Simulation summary

| Compound | Space group | Case | Theory | Remark | Result | lab value |
|---|---|---|---|---|---|---|
| GaAs grown at 400 °C with anion share 0.55, incorporating 20% GaSb and 10^18.16 beryllium atoms per cm³ | - | - | VASP (PBEsol with hybrid band edges) | - | log10 of the p-type carrier density in 1/cm³ 18.16; acceptor level E_A 0.0182 eV; dopant chemical potential relative to saturation -0.249 eV | - |
| GeRh2Sb | Pmn21 | no spin | DFT (r2SCAN) | - | enthalpy of formation -0.55 eV atom⁻¹ | - |
| chalcopyrite CuFeS2 | - | (100) surface | r2SCAN+rVV10 | - | γ_surf 0.85 J/m2 | - |
| AsCo2GeTh | I4mm | - | DFT (r2SCAN) | the magnetic order is undecided | net magnetization 0.36 μ_B/atom | - |
| CuAlO2–CuGaO2 alloy (50% CuGaO2) doped with Mg to 10^19.9 cm⁻³, grown at 700 °C, anion share 0.6, copper share 1 and a hydrogen partial pressure of 10^−2 bar, with a post-growth anneal at 600 °C | - | - | Our DFT code (r2SCAN) | hydrogen from H2 or its compound with the anion, whichever gives it the lower chemical potential; in holes, at the solubility limit | log10 of the doping limit in cm⁻³ 20.98 | - |
| B19 PtTi | - | - | r2SCAN+rVV10 | - | V/N 15.3 Å³ per atom | PtTi (Pm-3m): volume 16.26 Å³/atom (diffraction) |
| HOY | Pnma | - | r2SCAN+D4 | - | computed band gap 3.27 eV | HOY (fcc): optical gap 3.6 eV (film, direct allowed transitions, approximate value) |
| Si–CH2–Si dimer bearing HO on the left Si atom and SH on the right | - | - | DFT (PBE) | - | sum of the strain and steric energies 0.44 eV per dimer | - |
| S in Al40Ga8N48 | - | - | HSE (32% exact exchange) | - | ΔE vs. unstrained binaries 6 meV per cation | - |
| Cu5In2Al3O10 | P-1 | - | DFT (r2SCAN) | - | V/N 11.3 Å³ per atom | - |
| Pt3Zn | P2/m | - | DFT (PBEsol) | - | enthalpy of formation -0.29 eV atom⁻¹ | - |
| Ru: the Ru(0001) surface with 1 C and 3 O added, structure 33672b | - | - | DFT (r2SCAN) | - | energy relative to the initial configuration -0.65 eV | - |
| Na9(N3)Cl8 | C2/m | - | DFT (r2SCAN) | - | enthalpy of formation -1.67 eV atom⁻¹ | - |
| Cs6O5Pb2 | C2/m | - | DD-r2SCANH with spin-orbit coupling | - | DD-r²SCANH E_g(min. direct) − E_g(fundamental) 0.02 eV | - |
| B4Os3W | P-6m2 | - | DFT (r2SCAN) | - | enthalpy of formation -0.24 eV atom⁻¹ | - |
| Ba2OTe | P4/nmm | - | r2SCAN+rVV10 | - | V/N 31.7 Å³ per atom | volume 31.49 Å³/atom (200 K, diffraction) |